First-principles data

AlIn3Sb2Bi2 (Fmm2, No. 42)
functional: DFT (r2SCAN)
energy of formation: -0.15 eV per atom

Ni7Al (I4/mmm, No. 139), (100) in-plane biaxial strain of +1.5%
functional: hybrid DFT (HSE06)
remark: doubtful
volume: 11.3 Å³ per atom

KAgPbF6 (P312, No. 149)
functional: DFT-PBEsol
lowest optical phonon at the zone centre (negative if imaginary): 31.58 cm⁻¹

BaPdBi2O6 (R3, No. 146)
functional: SevenNet-l3i5 (machine-learned potential)
remark: without LO-TO splitting
top optical phonon: 508 cm⁻¹

Cu2MoBr6 (R-3), -2.4% biaxial strain in the (0001) plane
functional: DFT (r2SCAN)
density of states within about 0.2 eV of the Fermi level: 0.522 states/eV per atom
spin polarisation near the Fermi level: 98.06 %
largest spin moment on one atom: 1.976 μB

Mn9CoPt2 (P-3m1, No. 164)
functional: HISS
remark: not the ground state; doubtful: it includes the strain energy of another functional's geometry
energy of mixing from Mn3Co and Mn3Pt in the Pm-3m structure: 92.72 meV/atom

GaNbO4 (Pnc2)
functional: DFT-PBEsol
hole mass (harmonic mean over directions): 2.079 m_e
shear modulus (Hill average): 68.93 GPa
Young's modulus (Hill average): 184.4 GPa
energy relative to the C2/m structure: 27.20 meV/atom
Poisson's ratio (Hill average): 0.338

La3Y3InGa2Ge3 (C2, No. 5)
functional: DFT-PBEsol
density of states within about 0.4 eV of the Fermi level: 0.745 states/eV per atom

Mn2FeAl (P4/mmm, No. 123)
functional: MACE-MPA-0 (machine-learned potential)
remark: doubtful: it relaxed to a cell whose proportions differ from the given one's by over 8%
lowest optical phonon at the zone centre (negative if imaginary): 127.2 cm⁻¹

PtAu2Zn (P4mm, No. 99), in the unit cell of NiAu2Zn
functional: DFT-PBEsol
resistivity from phonons at 300 K (in the basal plane): 4.109 μΩ cm
resistivity from phonons at 300 K (along c): 3.660 μΩ cm
electron-phonon coupling constant λ: 0.175
electrons' mean free path at 300 K: 28.83 nm

Ba2LaTaO6 (R-3, No. 148)
functional: LDA (VWN)
theoretical band gap: 3.63 eV

K2PBr5 (C2, No. 5)
functional: DFT (LDA)
theoretical band gap: 2.11 eV

Zr3AgZn2 (P4/mmm, No. 123), +1.6% biaxial strain in (001), no Poisson relaxation
functional: hybrid DFT (HSE06)
density of states within about 0.2 eV of the Fermi level: 0.534 states/eV per atom
energy relative to the unstrained cell: 7.079 meV/atom
mean in-plane stress, positive in tension: 3.441 GPa

silver aluminium sulfide (AgAlS2) (Pna2_1, No. 33)
functional: DFT-PBEsol
volume: 20.7 Å³ per atom
measured: AgAlS2 (P3m1): volume 18.14 Å³/atom (diffraction)

SrIrAl4Si2 (P4/mmm, No. 123)
functional: DFT-PBEsol
lowest optical phonon at the zone centre (negative if imaginary): 90.77 cm⁻¹
resistivity from phonons at 300 K (in the basal plane): 24.77 μΩ cm
resistivity from phonons at 300 K (along c): 36.24 μΩ cm
electron-phonon coupling constant λ: 0.300
electrons' mean free path at 300 K: 11.48 nm

RbMg3ZnPAs2 (Pmm2, No. 25), in the unit cell of CsMg3ZnPAs2
functional: DFT (r2SCAN)
lowest optical phonon at the zone centre (negative if imaginary): -28.26 cm⁻¹
mean electronic relative permittivity: 6.810
long-wavelength refractive index (mean over directions): 2.610